Computed values

AuLaSSrTe$_{2}$ (Cmcm) was studied in hybrid DFT (HSE06), where its atomic volume equals 29 Å³/atom.

Within DFT (PBEsol), BaLi$_{2}$SSe$_{3}$Si (Cm) is found to have an atomic volume of 24 Å³/atom.

Al$_{2}$Cu$_{2}$HfPd$_{2}$Ti (P-4m2) was studied in PET-MAD-S 1.6 (machine-learned potential), where its atomic volume equals 15 Å³/atom.

Cd2Hg2SeS3 (Cm) was studied in Stillinger-Weber (force field), where its atomic volume equals 26 Å³/atom.

Within MACE-MPA-0+D3(BJ) (machine-learned potential), Hf2SnSe6 (P-31m) (remark: doubtful: it relaxed to a cell whose proportions differ from the given one's by over 8%) is found to have an atomic volume of 25 Å³/atom.

B$_{4}$CoFe$_{11}$ (Pm) was studied in PET-OMat-S (machine-learned potential), where its atomic volume equals 10 Å³/atom.

Within DFT (PBEsol), CCa$_{2}$Fe$_{2}$NP$_{2}$ (Imma) is found to have an atomic volume of 14 Å³/atom.

pyrite IrS$_{2}$ was studied in DFT (r2SCAN), where its atomic volume equals 16 Å³/atom. As measured, IrS2 (Pnma) has a volume of 16.54 Å³/atom (diffraction).